Simulation summary

Crystal; Space group; Case; Functional; Remark; Result; experimental value
Mn2Sb; No. 129; (100) surface, slab thickness = 3.9 Å; LDA; "not the ground state; doubtful: it includes the strain energy of another functional's geometry"; surface energy 1.64 J/m2; -
SnSi5C6; P3m1; -; PBEsol; -; "lattice constant a 3.159 Å; lattice constant c 15.58 Å"; -
zinc-blende CdS; -; -; PBEsol; -; volume 24.8 Å³/atom; volume 24.81 Å³/atom (diffraction)
HfOS; P213; (001) surface, 8.5 Å film; PBEsol; -; theoretical band gap 2.10 eV; -
NbLaBa2O6; No. 12; Ti_{La} center, 1 out of 4; PBEsol; -; substitution energy 0.87 eV; -
YRe2; P63/mmc; (10-10) surface, 4.7 Å film; PBE; -; density of states within about 0.2 eV of the Fermi level 0.944 states/eV per atom; -
Sb3GaSe2S2Te2; -; sheet; LDA; doubtful; ionization energy 5.09 eV; -
Ag9In2Sn; P2/m; Li substituting for Ag (site 4 of 4), 1 in 18; PBEsol; -; substitution energy -0.70 eV; -
Si6C5Ge; P1; neutral Ge-on-C antisite (site 2 of 5), 24-atom cell; PBE; -; density of states within about 0.4 eV of the Fermi level 0.083 states/eV per atom; -
ZrCuSi2; P4/nmm; under -1% of biaxial strain in the (001) plane (on the ordered crystal's own axes); PBEsol; -; density of states within about 0.4 eV of the Fermi level 0.342 states/eV per atom; -
Sb3AsN4; -; 2D slab; PBE; doubtful; electron affinity 3.08 eV; -
Hg; No. 191; neutral V_{Hg} center (11-fold site), periodic cell with 27 atoms; PBEsol; -; "mean outward shift of the defect site's first shell of neighbours -0.198 Å; largest shift of a host atom 1.251 Å"; -
GaAlNAs; P3m1; -; PBEsol; -; density of states within about 0.4 eV of the Fermi level 0.111 states/eV per atom; -
AlGaB4N6; No. 156; Si_{B} center (site 3 of 4), with 6.25% silicon; LDA; doubtful; "net spin moment of the cell 0.439 μB; largest spin moment on one atom 0.036 μB"; -
AlRu2Ti; No. 123; (110) surface, slab thickness = 10.7 Å; PBEsol; -; work function 4.71 eV; -
HfZrSi2O8; I-4m2; Al substituting for Si (site 2 of 2), 1 in 6; PW91; doubtful; "net spin moment of the cell 0.458 μB; largest spin moment on one atom 0.042 μB"; -
Al3P2As; No. 1; neutral V_{P} center (site 4 of 4), periodic cell with 24 atoms; HSE06+D3(BJ); -; "theoretical widest gap near the Fermi level 0.635 eV; theoretical gap between filled and empty levels 0.000 eV"; -
Al5InPAs5; Pm; -; PET-MAD-S 1.6 (machine-learned potential); -; volume 23.4 Å³/atom; -
AlGaN2; No. 156; Si_{Al} center (site 3 of 3), with 16.7% silicon; r2SCAN; doubtful; theoretical widest gap near the Fermi level 1.803 eV; -
ZrSiN2O; Cc; -; LDA; -; mean electron mass 2.29 m_e; -
Zn3Cd3Se3Te2S; No. 8; -; Stillinger-Weber (force field); -; volume 26.5 Å³/atom; -
RuNiSnSi; Pmn21; -; PBE; -; volume 16.0 Å³/atom; -
NiPtGe2; No. 26; -; PW91; doubtful: it includes the strain energy of another functional's geometry; energy of formation -0.31 eV/atom; -
WAlBi; I4mm; -; PBE; -; elastic Debye temperature 323.0 K; -
Ni3O4; I41/amd; -; PBEsol; doubtful; "density of states within about 0.4 eV of the Fermi level 0.508 states/eV per atom; largest spin moment on one atom 1.020 μB"; -
Tl; P63/mmc; (0001) surface, 8.3 Å film; PBE; -; density of states within about 0.2 eV of the Fermi level 0.823 states/eV per atom; -
KO3Br; No. 160; (11-20) surface, slab thickness = 11.8 Å; HSE06; -; ionization energy 7.49 eV; -
Au; No. 225; neutral O_{i} center, pure-element reservoirs, 27-atom supercell; PBE; doubtful; defect formation energy 1.53 eV; -
zinc-blende SiGe; F-43m; -; LDA; -; "shear modulus (Hill average) 62.11 GPa; Young's modulus (Hill average) 150.1 GPa; elastic constant C11 148.2 GPa; elastic constant C12 54.62 GPa; elastic constant C44 75.06 GPa; Poisson's ratio (Hill average) 0.208"; -
Ru; No. 225; (110) surface, slab thickness = 8.0 Å; optB86b-vdW; -; theoretical band gap 0.00 eV; bulk Ru (hexagonal, P63/mmc): band gap 0 eV (a metal, no gap)
ZrHf2S6; No. 12; 2D slab, number of layers: 2; HSE06@PBE; -; theoretical smallest direct gap 2.204 eV; -
AlTi2C MAX phase; -; Zn_{Al} center, with 12.5% zinc; PBEsol; -; density of states within about 0.4 eV of the Fermi level 0.437 states/eV per atom; -